Calculated properties

Calculations on trigonal Cd2 Mg1 Se1 Te2 (P3m1) with PET-MAD-S 1.6 (machine-learned potential) yield a bulk modulus of 40 GPa.
With GLLB-SC, we obtain for a 2D slab of S1 Se3 W2 (-0.8% uniaxial strain in its plane, at right angles to a shortest lattice vector) a computed smallest direct gap of 2.185 eV.
With LDA, we obtain for Na2TaNbO6 (Fm-3m) (at 2.5 GPa) a volume of 11.9 Å³/atom.
With optB88-vdW, we obtain for a 2D slab of S1 Se1 Sn1 (-1.2% uniaxial strain along a shortest lattice vector) a hole mass (harmonic mean over directions) of 0.374 m_e, an energy relative to the unstrained cell of 1.181 meV/atom and a uniaxial stress, positive in tension of -0.761 N/m.
With GW (G0W0 from PBE), we obtain for orthorhombic O4 Si1 Sn1 (Cmmm) a computed smallest direct gap of 4.139 eV.
With SevenNet-l3i5+D3(BJ) (machine-learned potential), we obtain for monoclinic Hf3 S8 Ti1 (P2/m) an energy of formation of -1.62 eV/atom.
With PBEsol+SOC, we obtain for a 2D slab of O2 Te1 a hole mass (harmonic mean over directions) of 0.622 m_e.
Calculations on ZnPbSn2O6 (Cm) with PBE yield a volume of 16.9 Å³/atom.
With PBE, we obtain for YInN2 (P4/nmm) a lowest optical phonon at the zone centre (negative if imaginary) of 90.65 cm⁻¹.
When Ge1 Mg1 N2 (Pna21) is measured, the band gap is 4.28 eV (film, optical transmittance). Calculations on rhombohedral Ge1 Mg1 N2 (R-3m) with optB88-vdW yield a computed band gap of 2.41 eV.
Calculations on a 2D slab of Te2 W1 (-0.5% biaxial strain in its plane) with Stillinger-Weber (force field) (remark: without LO-TO splitting) yield a top optical phonon of 264 cm-1.
Measurements on SiO2 (P42/mnm) find an optical gap of 8.75 eV (single crystal, 290 K, optical absorption threshold). With PBE, we obtain for rutile-type SiO2 a computed smallest direct gap of 5.141 eV.
Calculations on HfTi3Si4 (Pmma) with PBE (remark: doubtful: it includes the strain energy of another functional's geometry) yield an energy of formation of -0.47 eV/atom.
Calculations on triclinic Hf1 Mo1 Pt8 (P-1) (+2.4% uniaxial strain along [001]) with vdW-DF yield a volume of 16.7 Å³/atom.
With PBE, we obtain for tetragonal Ca1 Mg1 P4 Ti2 (P4/mmm) an elastic constant C33 of 208.4 GPa, an elastic constant C44 of 40.47 GPa, a Poisson's ratio (Hill average) of 0.263, a longitudinal speed of sound in a polycrystal of 6.931 km/s, a transverse speed of sound in a polycrystal of 3.929 km/s and an elastic Debye temperature of 496.1 K.
With r2SCAN0, we obtain for monoclinic Al1 Ga1 N4 Sc2 (P2/m) a computed smallest direct gap of 3.367 eV.
With LDA, we obtain for ZrWO5 (I4mm) (at 2.5 GPa) a lattice constant a of 5.260 Å, a lattice constant c of 9.560 Å, a density of 4.459 g/cm³, a mean distance to the nearest neighbour of 1.854 Å, a shortest distance from Zr to its first shell of neighbours of 1.980 Å and a longest distance from Zr to its first shell of neighbours of 2.001 Å.
With PET-OMAD-S (machine-learned potential), we obtain for tetragonal As1 Nb1 (I4_1md) (+2% biaxial strain in the (001) plane) an energy relative to the unstrained cell of 11.60 meV/atom and a mean in-plane stress, positive in tension of 5.373 GPa.
Calculations on trigonal Cd4 Hg2 S3 Se3 (P3m1) with Stillinger-Weber (force field) (remark: without LO-TO splitting) yield a top optical phonon of 368 cm-1.
With GFN1-xTB (tight binding), we obtain for trigonal S1 Se1 W1 (P-3m1) (+2.4% biaxial strain in the (0001) plane) a volume of 18.7 Å³/atom.
Calculations on hexagonal La2 Mo1 N2 O2 (P-6m2) (at 3 GPa) with PBEsol yield a lattice constant a of 3.460 Å, a lattice constant c of 9.822 Å, a density of 7.075 g/cm³, a mean distance to the nearest neighbour of 2.197 Å, a shortest distance from N to its first shell of neighbours of 1.997 Å and a longest distance from N to its first shell of neighbours of 2.851 Å.
Calculations on trigonal Co2 Ni1 Ru3 (P-3m1) with PBEsol yield a density of states within about 0.2 eV of the Fermi level of 1.314 states/eV per atom, a spin polarisation near the Fermi level of -4.53 % and a largest spin moment on one atom of 1.051 μB.
Calculations on NaCaAlAs2 (Pmmm) with PBE+SOC (remark: doubtful: the k-mesh, or the interpolation on it, may be too coarse) yield a density of states within about 0.2 eV of the Fermi level of 0.491 states/eV per atom.
In experiments on unstrained CdZnSe2 (alloy, F-43m), the band gap is 2.1 eV (experimental value quoted from Adachi's 2009 compilation). Calculations on CdZnSe2 (P3m1) (+3% shear strain between [1-100] and [0001]) with PBEsol yield a computed smallest direct gap of 0.625 eV.
As measured, Al (Fm-3m) at ambient pressure has a volume of 16.60 Å³/atom (diffraction). Calculations on Al (Fm-3m) (at 3 GPa) with rSCAN yield a volume of 15.5 Å³/atom.
Measurements on Cd2As2O7 (C2/m) find a volume of 13.55 Å³/atom (293 K, diffraction). With CHGNet 0.3.0 (machine-learned potential), we obtain for thortveitite-type Cd2As2O7 (C2/m) a volume of 14.5 Å³/atom.
Calculations on cubic Cu3 Hg3 P4 (P-43m) with PET-OMAD-S (machine-learned potential) (remark: without LO-TO splitting) yield a top optical phonon of 267 cm-1.
Calculations on cubic perovskite SrTaO3 (Pm-3m) with PET-OMAD-S (machine-learned potential) yield a lowest optical phonon at the zone centre (negative if imaginary) of 59.87 cm⁻¹.
With rSCAN, we obtain for trigonal Cu3 Nb1 Ti2 (P3m1) (at 15 GPa) (remark: doubtful: the k-mesh, or the interpolation on it, may be too coarse) a density of states within about 0.2 eV of the Fermi level of 0.904 states/eV per atom.
With PBE, we obtain for MgGd2Ge2 (P4/mbm) (+0.75% uniaxial strain along [001]) a net moment of 2.83 μB/atom.
Experimentally, TaC (Fm-3m) has a volume of 11.04 Å³/atom (diffraction). Calculations on TaC (P63mc) with r2SCAN yield a volume of 13.9 Å³/atom.
Calculations on rhombohedral B2 Mn1 O6 Zr1 (R-3) with PBEsol (remark: doubtful: it includes the strain energy of another functional's geometry) yield an energy of formation of -2.52 eV/atom.